* S2 Ti1 (space group P3̄m1): optB88-vdW (remark: doubtful) electronic density of states near the Fermi level (within about 0.2 eV) 0.126 states/eV per atom
* MgZn2Te3 (space group Imm2): PBE0@PBE theoretical maximum gap around the Fermi energy 3.168 eV, theoretical E_LUMO − E_HOMO 3.168 eV
* Ge5 Si1 (space group Imm2): LAK theoretical minimum vertical band gap 1.336 eV
* Ru2 Si1 (100) surface (space group Pnma), 7.9 Å film: r2SCAN surface formation energy 2.61 J/m2
* N2 Ru1 Zr1 (112̄0) surface (space group R3̄m), 6.6 Å film: PET-OMat-S (machine-learned potential) surface formation energy 2.37 J/m2
* spinel MgRh₂O₄: r2SCAN cell length a 8.552 Å [experimental value: a = 8.53 Å (powder)]
* Ge1 Si1 Sn2 (space group P3m1), In_{Sn} defect (next to 4 Ge), 1 in 16: PBEsol electronic density of states near the Fermi level (within about 0.4 eV) 0.155 states/eV per atom
* N2 Ti1 Zr1 (space group Pmmn), neutral V_{Ti} defect, 32-atom cell: PBEsol electronic density of states near the Fermi level (within about 0.4 eV) 0.373 states/eV per atom
* C3 Hf2 Nb1 (space group Immm): PBE electronic density of states near the Fermi level (within about 0.4 eV) 0.245 states/eV per atom
* B1 Ga3 P4 (space group P4̄3m): PBEsol theoretical energy gap 1.12 eV
* Al2 As1 N1 (010) surface (space group Cm), 8.9 Å film: PBEsol theoretical minimum vertical band gap 0.535 eV
* MgCdSSe (space group P3m1): r2SCAN cell length a 4.176 Å, c-axis lattice parameter 6.816 Å
* C3 Ge1 Si4 (space group P4̄3m): LDA average volume per atom 12.3 Å^3/atom
* Li4MgHg2Ge (space group R3m), (11-20) surface, 11.4 Å film: r²SCAN+SOC (remark: doubtful: it includes the strain energy of another functional's geometry) surface formation energy 0.69 J/m2
* orthorhombic MgSiN₂ (space group Pna2₁), neutral V_{Mg} defect, 32-atom cell, from the pure elements: r2SCAN (remark: doubtful: it includes the strain energy of another functional's geometry) energy of formation 6.53 eV
* Hf3TiO8 (space group I-42m), neutral H interstitial, 24-atom cell, from the pure elements: PBE energy of formation 2.11 eV